PBE+D3(BJ) run on InGaNAs, (11-20) film, about 8 Å thick (on the ordered crystal's own axes) finished: IP = 5.08 eV
r2SCAN+rVV10 run on SnGe7 [Amm2], neutral Sn vacancy (VSn), Sn-rich case, periodic cell with 32 atoms (remark: doubtful: it includes the strain energy of another functional's geometry) finished: E_form = 2.42 eV
PET-OMAD-S (machine-learned potential) run on alpha-quartz GeO2 finished: average volume per atom = 13.6 Å3/atom [measured: volume = 13.53 Å³/atom (diffraction)]
DFT-PBEsol run on Ga3Al9O16N2 [P1], two solute atoms far from each other finished: a = 6.399 angstrom, cell parameter along the b axis = 7.423 angstrom, c-axis lattice parameter = 7.521 angstrom, d_min(N–N) = 4.668 angstrom
MACE-MPA-0 (machine-learned potential) run on BaZrGe2 [Pmn21] finished: ΔH_f = -0.51 eV/atom
DFT-PBE run on TeSe5 [P1], neutral Se vacancy (site 2 of 5), 30-atom cell, Te-rich (remark: doubtful: it includes the strain energy of another functional's geometry) finished: E_form = 0.62 eV
MACE-MPA-0 (machine-learned potential) run on Pb8Se3STe4 [R-3m] finished: Voigt–Reuss–Hill shear modulus = 21.46 GPa, Hill-averaged Young's modulus = 54.89 GPa, elastic stiffness c11 = 68.12 GPa, elastic stiffness c12 = 23.80 GPa, elastic stiffness c13 = 32.11 GPa, elastic stiffness c33 = 60.72 GPa
hybrid DFT (HSE06) run on Cs6AuCuO2 [P-6m2] finished: calculated largest energy gap near the Fermi level = 2.324 eV, calculated energy separation between the highest filled and lowest empty states = 2.324 eV